Formula  Symmetry  Case  measured  Functional  Remark  Volume [Å^3/atom]
monoclinic Li6SiMoO8  Pm, no. 6  (001) plane strained biaxially by -1.5%  -  PET-OMAD-S (machine-learned potential)  -  10.3
tetragonal Hg2CdSeTe2  I-4m2, no. 119  -  -  Stillinger-Weber (force field)  -  31.9
smithsonite (zinc carbonate)  R-3c, no. 167  -  volume 9.39 Å³/atom (diffraction)  MACE-MPA-0 (machine-learned potential)  -  9.9
orthorhombic ordered Ta0.5Nb0.5C  Imma, no. 74  -  -  DFT (PBE)  -  11.2
hexagonal lanthanum chloride  P63/m, no. 176  -  -  PET-MAD-S 1.6 (machine-learned potential)  -  26.9
tetragonal hafnium germanate (HfGeO4)  P-4m2, no. 115  -  HfGeO4 (I41/a): volume 10.34 Å³/atom (diffraction)  DFT (PBE)  -  10.9
monoclinic HfZr4Ti3Si8  Pm, no. 6  -  -  DFT (PBE)  -  16.7
tetragonal La2CoAlO6  P4/mmm, no. 123  -  -  PET-OMat-S (machine-learned potential)  -  11.1
Cd2AsCl  P3m1  -  -  PBE+D3(BJ)  -  29.2
cubic ordered Zr0.5Ti0.5  Pm-3m, no. 221  -  -  EAM (force field)  -  20.2
cubic manganese telluride (MnTe)  Fm-3m, no. 225  (111) plane strained biaxially by +1.5%  unstrained MnTe (P63/mmc): volume 25.25 Å³/atom (diffraction)  DFT (PBEsol)  not the ground state  22.2
Pb4SnSe5  I4/mmm  +0.8% biaxial strain in the (001) plane  -  SevenNet-0 (machine-learned potential)  -  30.1
trigonal Hg2ZnS3  P3m1, no. 156  -  -  MACE-MPA-0 (machine-learned potential)  -  24.7
orthorhombic AgPd2Au  Cmmm, no. 65  -  -  DFT (PBE)  -  16.7
hexagonal close-packed tantalum  -  -  Ta (P-421m): volume 18.44 Å³/atom (295 K, diffraction)  SevenNet-l3i5 (machine-learned potential)  -  18.9
monoclinic Ge2HfN4  Pm, no. 6  -  -  PET-OMat-S (machine-learned potential)  -  14.2